## Ga2Cu2Ca5As4S2 (space group R-3m)
r2SCAN+rVV10 results
bulk modulus B_0: 67 GPa

## Sc2Tc (space group I4/mmm)
r²SCAN results
bulk modulus B_0: 81 GPa

## Bi7Pt2Ba3 (space group P2/m)
r2SCAN+rVV10 results
bulk modulus B_0: 50 GPa

## NbY3N4 (space group Cmmm)
r²SCAN results
bulk modulus B_0: 203 GPa

## Gd2NH3 (space group I-42d)
r²SCAN results
bulk modulus B_0: 81 GPa

## Hf15Mg16PbN32 (space group P-4m2)
r²SCAN results
bulk modulus B_0: 200 GPa

## RbKSn2O3 (space group R-3m)
r2SCAN+rVV10 results
bulk modulus B_0: 35 GPa

## OsWNb3 (space group R-3m)
r²SCAN results
bulk modulus B_0: 248 GPa

## SrCuSb (space group P63/mmc)
r²SCAN results
bulk modulus B_0: 53 GPa

## Sc5AsS4 (space group Immm)
r2SCAN+rVV10 results
bulk modulus B_0: 105 GPa

## NiWB (space group C2/m)
r²SCAN results
bulk modulus B_0: 326 GPa

## CeZr6Sn16TcO48 (space group P-31m)
r²SCAN results
bulk modulus B_0: 197 GPa

## Nb4YSe8 (space group P63/mmc)
r2SCAN+rVV10 results
bulk modulus B_0: 67 GPa

## Yb2Si5N8 (space group Cc)
r²SCAN results
bulk modulus B_0: 178 GPa

## TiTaFeCoAs2 (space group Pmn21)
GGA-PBEsol results
bulk modulus B_0: 196 GPa

## AlW2Ti2C3 (space group P-6m2)
r²SCAN results
bulk modulus B_0: 257 GPa

## Nb2O3 (space group C2/c)
r²SCAN results
bulk modulus B_0: 232 GPa

## NaAgNi2V2O8 (space group P21/m)
r2SCAN+rVV10 results
bulk modulus B_0: 79 GPa

## SrSc2Te4 (space group Pnma)
r2SCAN+rVV10 results
bulk modulus B_0: 49 GPa

## SnZnF6 (space group R-3)
r²SCAN results
bulk modulus B_0: 26 GPa

## Cu3FeRa2As4 (space group P42/mcm)
r²SCAN results
bulk modulus B_0: 61 GPa

## MoO(SO4) (space group P4/n)
r²SCAN results
bulk modulus B_0: 95 GPa

## V3NbO10 (space group Pmn21)
r²SCAN results
bulk modulus B_0: 41 GPa

## AlZnP3 (space group Pnn2)
r²SCAN results
bulk modulus B_0: 75 GPa

## Sn9O14 (space group P2/c)
r2SCAN+rVV10 results
bulk modulus B_0: 59 GPa

## RuB (space group I41md)
r²SCAN results
bulk modulus B_0: 319 GPa
experiment: RuB (P-6m2): bulk modulus 261 GPa (powder)

## PtPd2Ta (space group I4/mmm)
LDA results
bulk modulus B_0: 275 GPa

## LiV2CS2 (space group P-3m1)
r²SCAN results
bulk modulus B_0: 114 GPa

## ZrSc7As8 (space group Fm-3m)
r²SCAN results
bulk modulus B_0: 97 GPa

## Cu2PtNi4Sr4Na (space group P-3m1)
r2SCAN+rVV10 results
bulk modulus B_0: 36 GPa

## Mn3GaN (space group Pm-3m)
r²SCAN results
bulk modulus B_0: 110 GPa

## PbC2O6 (space group Pa-3)
r²SCAN results
bulk modulus B_0: 53 GPa